Simulation summary

Crystal	Symmetry	System	Functional	Remark	Result	experimental value
FeGeO3	No. 63	-	PBEsol	-	formation energy per atom -1.31 eV per atom	-
RbCoCrF6	No. 149	-	PET-OMat-S (machine-learned potential)	-	compression modulus 35 GPa	-
Ta2VO6	No. 136	(001)-plane biaxial strain: +3%	r2SCAN	not the ground state	volume per atom 12.0 A^3/atom	unstrained Ta2VO6 (P42/mnm): volume = 11.05 Å³/atom (diffraction)
Fe7Cr6	No. 166	(0001)-plane biaxial strain: +2%	r2SCAN	-	volume per atom 13.3 A^3/atom	-
ZrNb3Pt8	No. 71	-	SevenNet-l3i5 (machine-learned potential)	without LO-TO splitting	ω_max(Γ) 200 cm-1	-
CdZnSnO4	No. 10	-	HSE06	-	calculated min. direct gap 2.387 eV; 50th-percentile optical transition energy 9.885 eV	-
anti-CdI2-type Ta2C	-	-	SevenNet-l3i5 (machine-learned potential)	-	compression modulus 257 GPa	-
AuCuBr6	No. 147	-	LDA	doubtful: it includes the strain energy of another functional's geometry	formation energy per atom -0.39 eV per atom	-
Cd5ZnS5Te	No. 156	-	r2SCAN	-	volume per atom 25.8 A^3/atom	-
BaTiP2	No. 166	-	HSE06	-	volume per atom 22.5 A^3/atom	-
VSTe	No. 166	-	rev-vdW-DF2	-	mass density 5.497 g cm⁻³; mean distance to the closest neighbouring atom 2.466 Å; lattice parameter a 3.409 Å; unit cell dimension c 37.93 Å; mean distance d_avg of the 3 nearest atoms from the V site 2.336 Å	-
WC	P4/nmm	+0.75% biaxial strain in the (100) plane	MN15-L	-	density of states N(E) averaged over approximately EF ± 0.2 eV 0.463 states/eV per atom; mean Fermi velocity ⟨vF⟩ 7.409 10⁵ m/s	-